Simulation summary

Compound & Symmetry & Case & observed & Theory & Result \\
\hline
C$_{3}$Si$_{3}$Sn$_{2}$ & Pm & - & - & DFT-LDA & electronic DOS in a window of about ±0.2 eV centered on the Fermi energy 0.182 states/eV per atom \\
Rh$_{2}$SnY & I4/mmm & - & - & r2SCAN-L & formation enthalpy -0.77 eV per atom \\
CaWO4 & I41/a & +2% uniaxial strain along [001], other dimensions held & unstrained CaWO4 (I41/a): static permittivity = 10.7 (powder, microwave permittivity measurement) & r2SCAN meta-GGA & static relative permittivity 10.4 \\
AgCaPdZn & R3m & - & - & vdW-DF & V/N 22.1 Å³/atom \\
Al$_{2}$NiPtTi$_{2}$ & P$\bar{6}$m2 & - & - & HSE03 & computed VBM–CBM gap 0.00 eV \\
Al$_{2}$Ti$_{3}$W & P4/mmm & - & - & r2SCAN meta-GGA & V/N 16.1 Å³/atom \\
AgPbS$_{2}$SeY & Cmcm & - & - & LMBJ & computed smallest valence-to-conduction band gap at the same k-point 2.204 eV \\
Rb3YBr6 & R-3 & - & - & HSE06 hybrid DFT & computed VBM–CBM gap 5.63 eV \\
GeO$_{6}$SeSr & P312 & - & - & DFT (PBEsol) & shear modulus (VRH average) 58.31 GPa; Young's modulus (Voigt–Reuss–Hill average) 149.7 GPa; C$_{11}$ 261.6 GPa; C$_{12}$ 106.2 GPa; C$_{13}$ 55.54 GPa \\
TiF & R-3m & at 6 GPa & - & rVV10 & electronic DOS in a window of about ±0.2 eV centered on the Fermi energy 0.338 states/eV per atom; average v$_{F}$ 1.610 10⁵ m/s \\
Zr4ZnInN2 & P-6m2 & - & - & DFT-LDA & formation enthalpy -1.28 eV per atom \\
Ge$_{2}$La$_{2}$S & R$\bar{3}$m & - & - & GAM & formation enthalpy -0.95 eV per atom \\
CsNaO$_{4}$Os & I$\bar{4}$ & - & - & optPBE-vdW & lowest ω$_{opt}$(Γ) (< 0 if imaginary) 70.89 cm-1 \\
CdMgS$_{2}$ & P$\bar{4}$m2 & -3.6% biaxial strain in the (001) plane & - & BLYP & strain energy per atom 12.32 meV/atom; average in-plane stress (tensile positive) -2.120 GPa \\
GaLuNb$_{2}$O$_{8}$ & Cm & - & - & r2SCAN+D3(BJ)-ATM & CBM effective mass 1.30 mₑ \\
Ge$_{2}$SSe$_{3}$ & Cm & - & - & PBEsol+D3(BJ) & V/N 24.9 Å³/atom \\